First-principles data

GeAsSe [No. 52] | a photodiode's simulation (drift-diffusion, with HSE06's gap and AMSET on r2SCAN's bands) | photodiode bandwidth: 3.70 GHz | bandwidth-efficiency product: 3.70 GHz | saturation current density: 180.5 A/cm² | quantum efficiency at 355 nm: 100 %
ilmenite-type MnNiO3 | r2SCAN+U | volume: 9.5 Å³ per atom
Hf2InC MAX phase [P63/mmc] | anisotropic Eliashberg theory in r2SCAN | superconducting temperature by anisotropic Eliashberg theory in r2SCAN: 0.0 K
HgIn2O4 [Fd-3m] | HSE06 (remark: or more) | least vertical distance from the electrons' band to the next, near its edge, in HSE06: 3 eV
beryllium zinc tin arsenide (BeZnSn2As4) [No. 82], (121) surface | r2SCAN+rVV10 | surface energy: 0.92 J/m²
potassium cobalt oxide (KCoO2) [No. 194] | r2SCAN+U | volume: 11.0 Å³ per atom; vs measured: KCoO2 (P4/nmm): volume = 14.36 Å³/atom (diffraction)
NaCl-type scandium monosulfide | r2SCAN | least plasma energy over polarisations: 6.70 eV | ratio of the second-greatest to the greatest of the three principal plasma energies: 1 | share of sunlight that a flat surface absorbs: 25 % | transmittance of daylight through a film 200 nm thick: 0.00 % | plasmonic quality −ε1/ε2 at 555 nm: 1.92 | reflectance at 555 nm: 68 %
LiSc5Cd6 intermetallic [No. 71] | r2SCAN | shear modulus: 32 GPa | Young's modulus: 83 GPa
sodium beryllium antimonide (NaBeSb) [No. 194], temperature: 900, bands: hse06, carriers: holes, doping: 19 | perturbation theory (r2SCAN) | electronic permittivity, as AMSET was given it: 8.6
La3SCl3 [No. 221] | r2SCAN | least plasma energy over polarisations: 4.85 eV | ratio of the second-greatest to the greatest of the three principal plasma energies: 1 | share of sunlight that a flat surface absorbs: 40 % | transmittance of daylight through a film 10 nm thick: 63 % | plasmonic quality −ε1/ε2 at 633 nm: 0.66 | reflectance at 633 nm: 46 %
BeAg2GeO4 [No. 82] | r2SCAN, Reuss's bound at 300 K | Reuss bulk modulus at 300 K by r2SCAN: 122.1 GPa
8H-zinc sulfide(11-21) surface | r2SCAN | surface energy: 0.64 J/m²
La2Dy3Pt4 [P21/c] | r2SCAN | shear modulus: 21 GPa | Young's modulus: 57 GPa
silver magnesium gallium telluride (AgMg2GaTe4) [No. 121] | r2SCAN+rVV10 | density: 4.81 g/cm³ | energy above competing phases: 15 meV/atom | cohesive energy: 3.13 eV/atom
VRh2 [Cmcm] | r2SCAN | largest atomic moment: 0.87 μB | magnetisation: 0.14 T | size of the spin polarisation at Fermi level: 11 % | lead of parallel spins over the best other order: 11 meV per magnetic atom
calcium gadolinium telluride (CaGd2Te4) [No. 10] | r2SCAN | formation energy: -1.72 eV per atom
TmZr2Sn [Cmcm] | r2SCAN (remark: 4f moments left out) | magnetic moment: 0.00 μB per atom
chromium gallium aluminum carbide (Cr4GaAlC2) [No. 187], (0001) surface | r2SCAN | surface energy: 2.31 J/m²
ZnGa2O4 (zinc gallate) [No. 227], temperature: 300 | Boltzmann equation in PET-OMat, on a structure that the potential relaxed and DFT didn't | share of the lattice thermal conductivity that is tunnelling between modes at 300 K by the Boltzmann equation in a learned potential: 4.00 % | share of the heat-carrying phonons' scattering that is by four-phonon collisions at 300 K by the Boltzmann equation in a learned potential: 3.0 % | free path beyond which half of the heat is carried at 300 K by the Boltzmann equation in a learned potential: 113.6 nm | lattice thermal conductivity along a at 300 K by the Boltzmann equation in a learned potential: 18.64 W/(m K) | lattice thermal conductivity along b at 300 K by the Boltzmann equation in a learned potential: 18.64 W/(m K) | lattice thermal conductivity along c at 300 K by the Boltzmann equation in a learned potential: 18.64 W/(m K); vs measured: thermal conductivity = 22.1 W/(m K) (single crystal, 295 K, laser flash diffusivity), thermal conductivity = 22.13 W/(m K) (spinel, single crystal, 298 K)
promethium bismuth oxide (Pm6BiO12) [No. 148] | Meep, on r2SCAN | wire-grid extinction ratio at 365 nm: 3.6 dB | wire-grid transmittance at 365 nm: 85 %
vanadium carbide (V3C) [No. 63] | r2SCAN | volume: 10.7 Å³ per atom
manganese iron germanide (MnFeGe2) [No. 4], double counting: fixed, bands: r2scan, kelvin: 600 | r2SCAN+DMFT at 600 K with a fixed double counting, paramagnetic, with an assumed rate for phonons | resistivity at 600 K by DMFT: 237 μΩ cm
double perovskite TaScBa2O6 | r2SCAN | lattice thermal conductivity along a at 300 K by the Boltzmann equation in r2SCAN: 7.53 W/(m K) | lattice thermal conductivity along b at 300 K by the Boltzmann equation in r2SCAN: 7.53 W/(m K) | lattice thermal conductivity along c at 300 K by the Boltzmann equation in r2SCAN: 7.53 W/(m K) | free path beyond which half of the heat is carried at 300 K by the Boltzmann equation in r2SCAN: 22.7 nm | mean lattice thermal conductivity with one isotope of each element at 300 K by the Boltzmann equation in r2SCAN: 7.56 W/(m K) | share of the heat-carrying phonons' scattering that is by four-phonon collisions at 300 K by the Boltzmann equation in r2SCAN: 8.1 %
scandium titanium nitride (ScTi2N3) [No. 12] | r2SCAN | density: 5.05 g/cm³ | energy above competing phases: 8 meV/atom | cohesive energy: 6.64 eV/atom | states at Fermi level: 0.36 per eV per atom
lanthanum indium nitride (La2InN) [No. 63] | r2SCAN, with independent particles | film's extinction coefficient k at 193 nm: 1.63 | film's refractive index n at 193 nm: 1.29
SrRh2Ga3 [Cmcm] | anisotropic Eliashberg theory in r2SCAN | superconducting temperature by anisotropic Eliashberg theory in r2SCAN, with any correction for spin-orbit coupling: 0.1 K
lithium vanadium fluoride (LiVF5) [No. 15] | r2SCAN | formation energy: -3.17 eV per atom
AgZn2GaSe4 [I-4] | r2SCANh | electronic permittivity: 6.62 | lowest optical vibration at Γ: 51 cm⁻¹ | highest vibration at Γ, with the longitudinal shift: 267 cm⁻¹
SrH2Cl4 [No. 43] | HSE06 | computed least direct gap: 6.95 eV | computed band gap with spin-orbit coupling: 6.93 eV
La4Sb2I3 [No. 164] | r2SCAN+rVV10 | formation energy: -1.54 eV per atom
baddeleyite-type NbON [P21/c] | r2SCANh | static dielectric constant: 28.3
Mg4Te3Se [No. 25] | r2SCAN | electronic permittivity by r2SCAN: 4.84